trigonal intermetallic Ba2Cu (P-3m1, No. 164) was studied in PET-OMAD-S (machine-learned potential) (remark: without LO-TO splitting), where its highest-frequency Γ mode without LO–TO splitting equals 106 cm-1.
Within PET-OMat-S (machine-learned potential), tetragonal intermetallic La2RhPd (P4/mmm, No. 123) (remark: without LO-TO splitting) is found to have a highest-frequency Γ mode without LO–TO splitting of 135 cm-1.
Xe (P63/mmc) (at 3 GPa) was studied in rVV10 (remark: without LO-TO splitting), where its highest-frequency Γ mode without LO–TO splitting equals 95 cm-1.
Within PET-OMat-S (machine-learned potential), rhombohedral intermetallic Ba2AgCuAl6 (R-3m, No. 166) (remark: without LO-TO splitting) is found to have a highest-frequency Γ mode without LO–TO splitting of 412 cm-1.
Within DFT (LDA), cubic intermetallic MnFe2Al (Fm-3m, No. 225) (remark: not the ground state; without LO-TO splitting) is found to have a highest-frequency Γ mode without LO–TO splitting of 393 cm-1.
monoclinic Br3 Te1 (Cm, No. 8) (at 0.5 GPa) was studied in rVV10 (remark: without LO-TO splitting), where its highest-frequency Γ mode without LO–TO splitting equals 209 cm-1.
K2InBr5 (C2) was studied in DFT (r2SCAN) (remark: without LO-TO splitting), where its highest-frequency Γ mode without LO–TO splitting equals 214 cm-1.
Within DFT (PBEsol), orthorhombic Ge2 N2 O1 (Cmc2_1, No. 36) (remark: without LO-TO splitting) is found to have a highest-frequency Γ mode without LO–TO splitting of 881 cm-1.
Within EAM (force field), tetragonal intermetallic ZrTiPt (P4/nmm, No. 129) (remark: without LO-TO splitting) is found to have a highest-frequency Γ mode without LO–TO splitting of 238 cm-1.
Ba3Sr3O2Se4 (C2) was studied in DFT (r2SCAN) (remark: without LO-TO splitting), where its highest-frequency Γ mode without LO–TO splitting equals 247 cm-1.
Li3Sc3Ag3Al2Ga (Imm2) (+0.5% biaxial strain in the (001) plane) was studied in DFT (r2SCAN) (remark: without LO-TO splitting), where its highest-frequency Γ mode without LO–TO splitting equals 396 cm-1.
Within B3LYP, orthorhombic Li2PbSe3 (lithium lead selenide) (Imm2, No. 44) (remark: without LO-TO splitting) is found to have a highest-frequency Γ mode without LO–TO splitting of 325 cm-1.
rhombohedral Al1 In3 N3 Sb1 (R3m, No. 160) was studied in DFT (PBEsol) (remark: without LO-TO splitting), where its highest-frequency Γ mode without LO–TO splitting equals 587 cm-1.
Within DFT (PBEsol), monoclinic NaLiAu2F8 (sodium lithium gold fluoride) (C2/m, No. 12) (+1.2% (001) biaxial strain) (remark: without LO-TO splitting) is found to have a highest-frequency Γ mode without LO–TO splitting of 594 cm-1.
Within DFT (PBEsol), InGaSb2 (P3m1) (remark: without LO-TO splitting) is found to have a highest-frequency Γ mode without LO–TO splitting of 205 cm-1.
Within hybrid DFT (HSE06), tetragonal O8 Sb1 V2 Y1 (I-4m2, No. 119) (remark: without LO-TO splitting) is found to have a highest-frequency Γ mode without LO–TO splitting of 921 cm-1.
Within DFT (r2SCAN), tetragonal intermetallic Hf3Au2 (I4/mmm, No. 139) (remark: without LO-TO splitting) is found to have a highest-frequency Γ mode without LO–TO splitting of 146 cm-1.
Within rigid-ion Morse (force field), monoclinic CaSn2O5 (calcium tin oxide) (C2/c, No. 15) (remark: without LO-TO splitting) is found to have a highest-frequency Γ mode without LO–TO splitting of 833 cm-1.
orthorhombic tellurium dioxide (P2_12_12_1, No. 19) was studied in DFT (r2SCAN) (remark: without LO-TO splitting), where its highest-frequency Γ mode without LO–TO splitting equals 820 cm-1. In experiments on TeO2 (P43212), the highest zone-centre phonon is 786 cm⁻¹ (single crystal, 85 K, Raman scattering).
Within rev-vdW-DF2, SbNO (Cc) (+1% biaxial strain in the (001) plane) (remark: doubtful: it relaxed to a cell whose proportions differ from the given one's by over 8%; without LO-TO splitting) is found to have a highest-frequency Γ mode without LO–TO splitting of 735 cm-1.
Within PET-MAD-S 1.6 (machine-learned potential), tetragonal intermetallic Ba2Bi (I4/mmm, No. 139) (remark: without LO-TO splitting) is found to have a highest-frequency Γ mode without LO–TO splitting of 89 cm-1.
Within PET-MAD-S 1.6 (machine-learned potential), orthorhombic As1 K2 Li4 Sb1 (Pmm2, No. 25) (remark: without LO-TO splitting) is found to have a highest-frequency Γ mode without LO–TO splitting of 430 cm-1.
Within DFT (PBEsol), CuAl2-type Ta2Ni (I4/mcm, No. 140) (+2% biaxial (100) strain at constant perpendicular cell length) (remark: without LO-TO splitting) is found to have a highest-frequency Γ mode without LO–TO splitting of 315 cm-1.
V2CGe (R-3m) was studied in hybrid DFT (HSE06) (remark: without LO-TO splitting), where its highest-frequency Γ mode without LO–TO splitting equals 736 cm-1.